Computed values

Within r2SCAN, from the optical spectrum, MgZr4N5 (No. 87) (wavelength: 633, thickness: 10) is found to have an ω_p,intra of 5.86 eV.
Within HSE06, barium zinc fluoride (BaZnF4) (No. 36) is found to have a computed E_g^dir of 7.16 eV.
Within r2SCAN, a (01-15) slab of Sc3MgNi4 (No. 166) (no spin) is found to have a work function of 3.4 eV.
A (001) slab of MoB-type tungsten monoboride was studied in PBEsol, where its E_surf equals 3.0 J/m².
In4Sb3Se (I-42m) was studied in r2SCAN+rVV10, where its elastic shear modulus equals 10 GPa and its elastic modulus equals 27 GPa.
Mn4Ir7Ge6 (No. 229) was studied in r2SCAN, where its enthalpy of formation equals -0.4 eV per atom.
Within r2SCAN+rVV10, a (111) slab of Bi2GeO5 (No. 36) is found to have an E_surf of 1.1 J/m².
Within r2SCAN+U, LiCrPO4 (No. 11) is found to have a mean atomic volume of 10 Å³/atom.
Within r2SCAN+D4, ordered Hf0.2Ti0.8Se2 (No. 164) is found to have a B_0 of 33 GPa.
ZnSb2O6 (P42/mnm) was studied in HSE06, where its computed energy band gap equals 2.8 eV. Experimentally, it has a band gap of 3.31 eV (single crystal, 295 K, UV-vis absorption edge).
Within r2SCAN, SrPd4Ga6 (No. 187) is found to have a density of 8.10 g cm⁻³, an E_compound − E_competing phases of 49 meV per atom, a cohesive energy E_c of 3.81 eV per atom and a DOS at E_F of 0.30 per eV per atom.
The (010) surface of Ni7PdGe8 (P-1) (no spin) was studied in r2SCAN, where its E_surf equals 1.4 J/m².
Within r2SCAN, chalcopyrite copper thiogallate is found to have a mean atomic volume of 19 Å³/atom. Experimentally, it has a volume of 18.75 Å³/atom (diffraction).
Within rev-vdW-DF2, SrGaSn (No. 194) is found to have an enthalpy of formation of -0.6 eV per atom.
Within r2SCAN, NbNiB2 (No. 62) is found to have a plasma frequency anisotropy ω_p,mid/ω_p,max along the principal axes of 0.83, an integrated solar absorptance A_sol of an optically flat surface of 44 %, a visible light transmittance of a film 200 nm thick of 0.00 %, a −ε′/ε″ (555 nm) of 0.00, an optical reflectivity at a wavelength of 555 nm of 53 % and a polarization-dependent reflectance difference (555 nm) of 3 points.
Cu3FeS4 (I-42m) was studied in r2SCAN, where its 1/α at 30.4 nm (TDDFT) equals 39.1 nm, its 1/α at 58.4 nm (TDDFT) equals 12.7 nm, its reflectance at a wavelength of 30.4 nm from time-dependent density functional theory equals 0.30 % and its reflectance at a wavelength of 58.4 nm from time-dependent density functional theory equals 10.4 %.
Nb2Te (C2/m) was studied in r2SCAN, where its density equals 8.28 g cm⁻³, its E_compound − E_competing phases equals 19 meV per atom, its cohesive energy E_c equals 5.37 eV per atom and its DOS at E_F equals 0.51 per eV per atom.
InZr4Se8 (No. 166) was studied in r2SCAN+rVV10, where its B_0 equals 23 GPa.
Within r2SCAN+U, Zn2Mo3O8 (No. 186) is found to have an enthalpy of formation of -1.9 eV per atom.
Within r2SCAN+rVV10, ordered YSe0.8S0.2 (No. 166) is found to have a density of 5.70 g cm⁻³, an E_compound − E_competing phases of 11 meV per atom, a cohesive energy E_c of 5.65 eV per atom and a DOS at E_F of 0.50 per eV per atom.
Sc2SeS2 (No. 71) was studied in derived from AMSET without the carriers' screening of phonons (r2SCAN's bands fitted to HSE06's, with spin-orbit coupling), and from the phonons' Boltzmann equation (r2SCAN+rVV10), where its peak p-type ZT at 600 K with the lattice thermal conductivity scaled from 300 K equals 0.105.
A (100) slab of Ag2GeSeS2 (No. 36) was studied in r2SCAN, where its ionization energy equals 5.7 eV.
Within QSGW with the vertex, AlSiP (No. 160) is found to have a fundamental gap from vertex-corrected quasiparticle self-consistent GW of 1.97 eV and a minimum direct band gap from QSGW with vertex corrections of 2.78 eV.
BaPd3Sb2 (C2/m) was studied in r2SCAN+rVV10, where its elastic shear modulus equals 23 GPa and its elastic modulus equals 63 GPa.
BaSb2O(BO3)2 (Pnma) was studied in r2SCAN, where its static dielectric constant κ equals 10.
Within PBEsol, LiZn2GaS4 (No. 121) (temperature: 300) is found to have a phonon contribution to the thermal conductivity along c at 300 K (Peierls–Boltzmann equation, GGA-PBEsol) of 16.31 W/m·K.
Within phonons at Γ and the response to a field (r2SCAN), CuGaSiSe4 (No. 82) is found to have a static dielectric constant used in AMSET of 9.7 and an effective PO phonon energy ħω_PO of 30 meV.
Within PBEsol, ordered TiSb0.5P0.5 (No. 194) (wavelength: 555, thickness: 200) is found to have a minimum plasma frequency over polarization directions of 2.28 eV, a plasma frequency anisotropy ω_p,mid/ω_p,max along the principal axes of 0.97, an optical reflectivity at a wavelength of 555 nm of 42 %, a −ε′/ε″ (555 nm) of 0.00, a color coordinate L* of 72.5 and a red–green coordinate a* of 5.
Within DD-r2SCANH with spin-orbit coupling, thorium nitride chloride (ThNCl) (No. 129) is found to have a computed energy band gap of 4.1 eV. When ThNCl (P4/nmm) is measured, the band gap is 3.79 eV (UV-vis diffuse reflectance).
Within r2SCAN, Nb3In (No. 223) is found to have an enthalpy of formation of -0.1 eV per atom.
Within HSE06, BaBi2O4 (No. 12) is found to have a computed energy band gap of 3.7 eV.
In3AsS3 (No. 160) was studied in r2SCAN, where its density equals 4.59 g cm⁻³, its E_compound − E_competing phases equals 28 meV per atom and its cohesive energy E_c equals 3.32 eV per atom.